Calculated properties

Pb2ZrTiO6 (space group Imm2), +4.5% shear strain between [010] and [001] / HSEsol / calculated E<sub>g</sub> (direct) 4.221 eV
CdTiCl<sub>6</sub>, nanosheet / DFT-PBEsol / calculated E<sub>g</sub> (direct) 2.053 eV
monoclinic Sn<sub>2</sub>SiGeO<sub>8</sub> (space group Pm) / GW (G0W0 from PBE) / calculated E<sub>g</sub> (direct) 2.849 eV
Li2SbNbO6 (space group R-3), -2% uniaxial strain along [11-20] / DFT-PBE / calculated E<sub>g</sub> (direct) 3.198 eV
orthorhombic Bi<sub>2</sub>Se<sub>3</sub> (space group Pnma) / DFT-HSE06 / calculated E<sub>g</sub> (direct) 1.437 eV [expt.: Bi2Se3 (rhombohedral alpha, R-3m): band gap = 0.35 eV]
rhombohedral ordered GaSe<sub>0.5</sub>S<sub>0.5</sub> (space group R3m) / r2SCAN+D3(BJ) / calculated E<sub>g</sub> (direct) 1.769 eV
oldhamite (CaS) / HSE06@PBE / calculated E<sub>g</sub> (direct) 4.491 eV [expt.: smallest direct gap = 5.34 eV (NaCl type, single crystal, 2 K, direct gap at X point)]
galena (PbS), NaCl-type starting structure / GW (G0W0 from PBE) / calculated E<sub>g</sub> (direct) 0.621 eV [expt.: smallest direct gap = 0.41 eV (rocksalt, 300 K, direct)]